Within r2SCAN+D3(BJ), ScHI2 in R3m is found to have a wavenumber of the lowest-lying optical phonon at the Brillouin zone centre (negative if imaginary) of 77.37 cm⁻¹.
Within HSE06, Sr2AsBr in No. 166 (with the lattice vectors of Sr2AsCl) is found to have a mean nearest-neighbour distance of 3.101 angstrom and an average nearest-neighbor distance at the 6-coordinate Br site of 3.305 angstrom.
Within LDA, Sc2O3 in No. 160 is found to have a V/N of 12 Å³ per atom. When Sc2O3 (Ia-3) is measured, the volume is 11.89 Å³/atom (296 K, diffraction).
Within LDA, Hf3VS2Se6 in No. 156 is found to have a DOS within ~0.4 eV of E_F of 0.343 states/eV per atom, a degree of spin polarisation around E_F of 53.11 % and a max. atomic spin moment m_s of 1.132 μ_B.
CaLa2O4 in Cmcm was studied in HSE06, where its volumetric mass density equals 5.465 g cm⁻³, its mean nearest-neighbour distance equals 2.380 angstrom, its unit cell dimension a equals 3.488 angstrom, its unit-cell edge length b equals 11.72 angstrom, its lattice parameter c equals 11.35 angstrom and its average nearest-neighbor distance at the 2-coordinate Ca site equals 2.317 angstrom.
Within LDA, beta-PbO in No. 57 (remark: doubtful) is found to have a m_h* (harmonic average over directions) of 5.715 m_e.
ZnPb3O4 in No. 38 was studied in DD-r2SCANH, where its calculated band gap equals 1.6 eV.
Within MS-PBEl, LaNiNb2O7F in No. 123 is found to have a m_e* of 4.38 m_e.
orthorhombic CHN in Imm2 was studied in HSE06+D3, where its calculated E_g^dir equals 8.594 eV and its m_h* (harmonic average over directions) equals 2.845 m_e.
Within r2SCAN, InAl7As7Bi in No. 8 (remark: doubtful) is found to have a m_e* of 0.32 m_e.
Within r2SCAN-L, LaPtIn4Ga2 in No. 123 ((001)-plane biaxial strain: +1.5%) is found to have a DOS within ~0.2 eV of E_F of 0.332 states/eV per atom.
Within PBEsol, KCuBi2O2Se2 in P-4m2 is found to have a m_e* of 0.14 m_e.